DFT results

ZrPtSSe3, Y substituting for Zr in a sheet, 1 in 6 by GGA-PBEsol (remark: doubtful) -> work function 5.4 eV
(10-10) hexagonal AuCu5 surface [P-62m, hexagonal], 15.6 Å slab by r2SCAN+SOC -> work function 4.4 eV
Ti2Co3Ge [P63/mmc], (10-10) surface, 4.2 Å film by GGA-PBEsol -> work function 4.2 eV
CaCuO2 [Cmmm], (110) surface, 13.5 Å film by AM05 -> work function 5.5 eV
Sc2RuNi [P4/mmm], (110) surface, 11.2 Å film by GGA-PBEsol -> work function 4.0 eV
Ti2V2Ir [I4/mmm], (110) surface, 4.3 Å film by GGA-PBEsol -> work function 4.4 eV
(110) cubic MgScCu2 surface [Fm-3m, cubic], 8.9 Å slab by HSEsol -> work function 3.6 eV
(0001) A-type samarium oxide surface, 11.5 Å slab by GGA-PBEsol -> work function 4.7 eV [measured: Sm2O3 (phase not stated): work function = 2.8 eV]
(110) tetragonal PdNi2Zn3 surface [P4/mmm, tetragonal], 7.8 Å slab by HSE06 (remark: doubtful) -> work function 4.3 eV
(0001) rhombohedral Ru2Co5 surface [R-3m, rhombohedral], 14.2 Å slab by AM05 -> work function 5.1 eV
(110) tetragonal Ti5Pd surface [P4/mmm, tetragonal], 8.2 Å slab by BLYP -> work function 3.5 eV
(110) tetragonal ordered Sr2.5Ca0.5Zn2 surface [P4/mmm, tetragonal], 10.9 Å slab by r²SCAN -> work function 2.7 eV
Au2GeBi2 [P-1], (010) surface, 6.0 Å film by LDA -> work function 4.5 eV
(001) orthorhombic NbRhPt3 surface [Cmcm, orthorhombic], 7.7 Å slab by r2SCAN+SOC -> work function 5.0 eV
(010) monoclinic PtNi2Cu3 surface [Cm, monoclinic], 5.2 Å slab by HSE03 (remark: doubtful) -> work function 4.4 eV
rhombohedral Ag2CrBr6 [R-3, rhombohedral], sheet, 1L nanosheet by HSE06 (remark: doubtful: this k-mesh is coarse for a metal) -> work function 6.9 eV
RhTeBr, neutral vacancy on the Rh sublattice (V_Rh) in a sheet, calculated in a cell of 36 atoms by SCAN+rVV10 (remark: doubtful) -> work function 5.7 eV
(11-20) hexagonal BaAuO2 surface [P63/mmc, hexagonal], 10.5 Å slab by HSE06 -> work function 4.8 eV
RhPt4, (110) film, slab thickness ca. 9 Å, Miller indices {210} in the underlying cubic lattice, Pd substitution at the outermost Pt positions by LDA -> work function 5.3 eV
Y2CuTe [Cmcm], (001) surface, 8.7 Å film by r²SCAN -> work function 3.2 eV
(10-11) rhombohedral Ti7Ni6 surface [R-3m, rhombohedral], 4.1 Å slab by HSE06 -> work function 4.0 eV
Ti3Ru4Al, (100) film, about 9 Å thick ({110} on the underlying cubic axes), with Ir for the outermost Al by v2-sregTM -> work function 4.8 eV
Ir2Si [Fm-3m], (111) surface, 12.9 Å film by r2SCAN+SOC -> work function 5.2 eV
(11-20) rhombohedral AuIn4Sb surface [R-3m, rhombohedral], 4.6 Å slab by HSE12s (remark: doubtful) -> work function 4.2 eV
(100) tetragonal LaIr2Al2 surface [P4/nmm, tetragonal], 10.7 Å slab by MS-B86bl -> work function 3.8 eV
(110) tetragonal Ti3MoNi2 surface [P4/mmm, tetragonal], 8.7 Å slab by HSE06 -> work function 4.3 eV
orthorhombic PuSi (plutonium monosilicide) [Pnma, orthorhombic], (001) surface plane, 8.4 Å slab by r²SCAN -> work function 3.6 eV
Ru3Ir2NiAl2, (110) film, roughly 8 angstroms thick, using the ordered phase's crystallographic axes by HSE06 -> work function 5.1 eV
(100) tetragonal LaZr2Ga2 surface [I4/mmm, tetragonal], 6.4 Å slab by AM05 -> work function 2.7 eV
(001) orthorhombic MoCo2 surface [Cmcm, orthorhombic], 4.1 Å slab by GGA-PBEsol -> work function 4.9 eV
(101) tetragonal RhIn2 surface [I4/mcm, tetragonal], 8.6 Å slab by GGA-PBEsol -> work function 4.4 eV
trigonal Y2C (diyttrium carbide) [P-3m1, trigonal], (11-20) surface plane, 3.5 Å slab by GGA-PBEsol -> work function 2.5 eV [measured: Y2C (R-3m): work function = 2.9 eV (polycrystal, photoelectron spectroscopy)]